Computed values

| Compound | Symmetry | System | measured | Method | Remark | Result |
|---|---|---|---|---|---|---|
| Rh4Fe | R-3m | - | - | DFT (PBEsol) | - | elastic stiffness constant C13 135.6 GPa; elastic stiffness constant C33 514.5 GPa; elastic stiffness constant C44 128.2 GPa; largest single-site spin moment (m_max) 2.606 μB; Voigt-Reuss-Hill Poisson ratio ν_VRH 0.259; longitudinal acoustic velocity (polycrystalline average) 6.280 km s⁻¹ |
| Zr3TiC2Ga2 | P3m1 | on the lattice of Zr3TiC2Sn2 | - | PET-MAD-S 1.6 (machine-learned potential) | - | incompressibility 89 GPa |
| Ti5W4Al | P4/mmm | - | - | r2SCAN meta-GGA | - | incompressibility 174 GPa |
| MnNi5Ag6 | Immm | - | - | DFT (PBEsol) | - | net magnetic moment μ 0.45 Bohr magnetons per atom |
| Nb6AgPd3 | Amm2 | - | - | DFT (PBEsol) | - | near-Fermi-level density of states (DOS, window half-width ≈ 0.2 eV) 0.774 states/eV per atom; modulus of rigidity (Hill average) 62.66 GPa; modulus of elasticity (Hill average) 169.3 GPa; Voigt-Reuss-Hill Poisson ratio ν_VRH 0.351; longitudinal acoustic velocity (polycrystalline average) 5.261 km s⁻¹; transverse sound velocity vt of the polycrystalline aggregate 2.520 km s⁻¹ |
| BaLaMn2S5 | P4/mmm | -0.75% biaxial strain in the (001) plane | - | HSE06 hybrid DFT | - | calculated electronic band gap 0.00 eV |
| Co3Pt4Cu5 | P3m1 | - | - | r2SCAN meta-GGA | - | average volume per atom 12.9 Å3/atom |
| C6H14N4O4Te2 | P-1 | - | - | r²SCAN+D3(BJ)-ATM | doubtful | electron effective mass 3.44 mₑ |
| Xe (xenon) | Fm-3m | - | - | LDA+SOC | - | electron effective mass 0.44 mₑ |
| SnGe4Si7 | Cm | - | - | PET-OMat-S (machine-learned potential) | - | formation energy 0.07 eV/atom |
| Y5Ti3N8 | R-3m | - | - | TM | doubtful: it includes the strain energy of another functional's geometry | formation energy -1.72 eV/atom |
| C4H5N3Se5 | P-1 | - | - | HSE06+D3(BJ) | without LO-TO splitting | highest phonon wavenumber at q = 0 (without LO–TO splitting) 3537 1/cm |
| ReCo2Si | Fm-3m | - | - | r2SCAN meta-GGA | doubtful | formation energy 0.03 eV/atom |
| C6H14N2 | P2_1/c | +2.25% biaxial strain in the (001) plane, other dimensions held | - | r²SCAN+D3(BJ)-ATM | - | electron effective mass 1.33 mₑ |
| C12H14Cl4N4O2Pt | P-1 | - | - | GLLB-SC | doubtful | mh* (harmonic average over directions) 4.847 mₑ |
| SrCa3Po4 | Pm-3m | +1.5% biaxial strain in the (110) plane | - | vdW-DF-cx | - | calculated smallest valence-to-conduction band gap at the same k-point 1.684 eV |
| Ba2Cu2Cr2TeS5 | Pm | - | - | SCAN+rVV10 | - | net magnetic moment μ 0.50 Bohr magnetons per atom |
| Fe2PtCo2Ni2 | C2/m | - | - | PBEsol+DMFT | - | long-time d-shell moment in the paramagnet (maximum over sites) 2.274 μB; maximum instantaneous local moment of a d shell 2.616 μB |
| Cu2As2O2SSe | P4mm | - | - | r²SCAN+D4 | - | near-Fermi-level density of states (DOS, window half-width ≈ 0.2 eV) 0.135 states/eV per atom |
| Rb2Na2Ag2SbP | Pm | - | - | B1WC | - | calculated electronic band gap 1.42 eV |
| CoNiCu6 | P4/mmm | - | - | DFT (PBEsol) | - | near-Fermi-level density of states (DOS, window half-width ≈ 0.2 eV) 0.852 states/eV per atom; spin polarization near the Fermi level -54.90 %; largest single-site spin moment (m_max) 1.375 μB |
| LaFCl2 | R3m | - | - | rev-vdW-DF2 | - | formation energy -3.17 eV/atom |
| BiGa2AlN4 | I-4 | - | - | SevenNet-l3i5 (machine-learned potential) | doubtful: the cell is unstable against strain in DFT | modulus of rigidity (Hill average) 45.20 GPa; modulus of elasticity (Hill average) 123.2 GPa; elastic stiffness constant C11 210.4 GPa; elastic stiffness constant C12 125.1 GPa; elastic stiffness constant C13 124.9 GPa; elastic stiffness constant C33 182.7 GPa |
| La5Zn2Sn | I4/mcm | - | volume 31.06 Å³/atom (293 K, diffraction) | DFT (PBEsol) | - | average volume per atom 29.0 Å3/atom |
| CrMn2Pd | Fm-3m | - | - | r2SCAN meta-GGA | - | near-Fermi-level density of states (DOS, window half-width ≈ 0.2 eV) 0.769 states/eV per atom; Fermi-surface average of vF 2.537 10⁵ m/s; spin polarization near the Fermi level -9.55 %; largest single-site spin moment (m_max) 4.048 μB |
| Ta6ON5 | I4/mmm | - | - | SevenNet-0 (machine-learned potential) | without LO-TO splitting | highest phonon wavenumber at q = 0 (without LO–TO splitting) 560 1/cm |
| MnPdPtO6 | P312 | - | - | HSE06 hybrid DFT | - | net magnetic moment μ 0.33 Bohr magnetons per atom |
| MgZrAg | P4/nmm | - | - | HSE06 hybrid DFT | - | lowest zone-center optical phonon frequency (negative if imaginary) 77.79 1/cm |
| Cs6TeSO8F2 | F-43m | -1.5% biaxial strain in the (111) plane | - | HSE06 hybrid DFT | - | unit cell dimension a 12.14 Å; mass density 4.173 g/cc; mean nearest-neighbour (NN) spacing 2.246 Å; shortest S–neighbor distance in the first coordination shell 1.477 Å; largest S–ligand distance in the first coordination shell 1.477 Å; strain along the (111) plane normal 1.192 % |
| Na2BaSiSe4 | I-42m | - | - | PET-OMat-S (machine-learned potential) | - | lowest zone-center optical phonon frequency (negative if imaginary) 57.84 1/cm |
| Ta8Nb2Pd | C2/m | - | - | SevenNet-0 (machine-learned potential) | - | formation energy -0.09 eV/atom |
| C3H9Br2ISe | C2/c | - | - | PBEsol0 | - | calculated smallest valence-to-conduction band gap at the same k-point 4.083 eV |